DFT results

HfCrN2 (P-6, hexagonal)
functional: PBEsol
density of states within about 0.4 eV of the Fermi energy: 0.460 states/eV per atom

La2ScAlO6 (R-3, rhombohedral)
functional: PBEsol
remark: doubtful: it includes the strain energy of another functional's geometry
E_form: -3.60 eV atom⁻¹

Ni3Pt (Pm-3m), on the lattice of Ni3Fe
functional: AM05
remark: doubtful
net spin moment: 0.38 μB/atom
expt.: unstrained Ni3Pt (Cu3Au type, Pm-3m): saturation moment per atom = 0.415 μB (0 K, ordered state)

Hg2SSe (R-3m)
functional: PBE
average band velocity magnitude at EF: 5.661 10⁵ m/s
Hill shear modulus: 17.88 GPa
Young's modulus E in the Hill approximation: 48.80 GPa
C11: 85.18 GPa
C12: 48.48 GPa
C13: 46.74 GPa

cubic aluminum phosphide
functional: LDA
calculated energy band gap: 1.46 eV
expt.: band gap = 2.45 eV (zincblende, 298 K, indirect)

CoPt2RuSi4 (Pm, monoclinic), at p = 6 GPa
functional: SevenNet-l3i5 (machine-learned potential)
V/N: 13.6 Å3/atom

BaFe2ZrO6 (R3, rhombohedral)
functional: SevenNet-0 (machine-learned potential)
C44: 39.53 GPa
ν_VRH: 0.311
polycrystalline longitudinal sound velocity: 5.814 km s⁻¹
polycrystalline shear wave velocity: 3.044 km s⁻¹
ΘD (elastic): 431.9 K

Ni2FeMo (P4/mmm, tetragonal)
functional: PET-OMat-S (machine-learned potential)
wavenumber of the lowest-lying optical phonon at the Brillouin zone centre (negative if imaginary): 142.7 1/cm

ZrSSe, two-dimensional (2D) nanosheet
functional: LDA
E_form: -1.48 eV atom⁻¹

Ir7GeSi (P3m1, trigonal)
functional: PBE
V/N: 15.3 Å3/atom

Na2Be2AsSb (P-6m2, hexagonal)
functional: PBEsol
unit-cell edge length a: 3.991 Å
lattice parameter c: 9.017 Å
ρ_calc: 3.480 g/cm³
mean distance to the closest neighbouring atom: 2.591 Å

InAlP2 (P-4m2, tetragonal), -0.5% strain applied along the [110] axis
functional: HSE06
calculated smallest direct gap: 2.336 eV
expt.: Al0.5In0.5P (alloy, F-43m): smallest direct gap = 2.69 eV (film, 5 K)